DFT results

With r²SCAN+U (U by linear response), we obtain for sulvanite (Cu₃VS₄) (element: V) a band gap by r2SCAN+U, with its own U and no V of 1.29 eV. Measurements on Cu3VS4 (P-43m) find an optical gap of 1.3 eV (at an unstated temperature, by infrared absorption).